Relaxed structures from a DFT study of Si on Y's site in Y2O3 (Ia-3)

They can include metastable forms and reference structures, such as a clean host or a free molecule. Learned potentials proposed many of the starting structures, and made any amorphous part.

A periodic cell (O48SiY31, charge -1), relaxed in r2SCAN with forces of up to 0.28 eV/Å left:
80
Lattice="0 0 -10.6087 0 10.6087 0 10.6087 0 0" pbc="T T T"
Y 2.653 2.962 -10.582
Y 5.283 5.297 -10.59
Y 7.938 7.601 -10.591
Y 2.727 8.307 -10.582
Y 5.35 10.567 -10.576
O 4.196 1.623 -10.004
O 6.798 3.922 -9.58
O 9.169 9.218 -9.559
O 1.484 6.744 -9.538
O 4.362 8.998 -9.34
O 9.579 1.5 -9.242
O 0.987 3.876 -9.223
O 6.357 6.776 -9.217
O 6.762 1.013 -9.1
O 3.89 4.286 -9.099
O 9.233 6.337 -9.097
O 1.39 9.665 -8.89
Si 2.051 0.459 -8.288
Y 5.276 2.589 -8.347
Y 10.578 7.905 -8.25
Y 7.568 5.309 -7.955
Y 2.291 5.3 -7.948
Y 8.335 10.598 -7.944
Y 10.557 2.719 -7.638
Y 5.242 8.017 -7.595
O 1.349 0.827 -6.836
O 9.226 4.278 -6.803
O 3.894 6.317 -6.792
O 6.716 9.574 -6.813
O 6.367 3.825 -6.698
O 1.019 6.766 -6.656
O 4.318 1.631 -6.619
O 9.567 9.089 -6.648
O 1.466 3.859 -6.357
O 9.158 1.386 -6.343
O 6.771 6.681 -6.33
O 3.943 9.096 -6.14
Y 5.264 0.015 -5.385
Y 2.705 2.288 -5.316
Y 7.929 2.993 -5.312
Y 5.282 5.278 -5.327
Y 10.606 5.289 -5.279
Y 2.671 7.607 -5.283
Y 7.917 8.283 -5.299
Y 10.563 10.562 -5.224
O 6.806 1.383 -4.279
O 3.782 3.905 -4.266
O 9.11 6.668 -4.247
O 1.467 9.21 -4.218
O 1.038 1.479 -3.957
O 9.55 3.799 -3.928
O 4.266 6.752 -3.904
O 6.354 9.115 -3.929
O 3.922 1.041 -3.795
O 6.669 4.256 -3.813
O 1.357 6.322 -3.78
O 9.226 9.534 -3.782
Y 5.303 2.635 -2.973
Y 0.003 7.933 -2.967
Y 7.59 10.608 -2.678
Y 3.008 5.294 -2.638
Y 8.281 5.289 -2.645
Y 2.329 10.595 -2.647
Y 0.008 2.659 -2.322
Y 5.311 7.952 -2.323
O 9.248 1.034 -1.512
O 1.369 4.26 -1.496
O 6.676 6.333 -1.483
O 3.938 9.546 -1.522
O 6.421 1.486 -1.422
O 4.259 3.854 -1.404
O 9.544 6.796 -1.369
O 1.044 9.109 -1.314
O 1.477 1.37 -1.079
O 6.856 9.2 -1.083
O 9.126 3.926 -1.043
O 3.794 6.692 -1.028
Y 10.567 0.029 -0.065
Y 7.936 2.31 -0.01
Y 0.007 5.325 -0.012
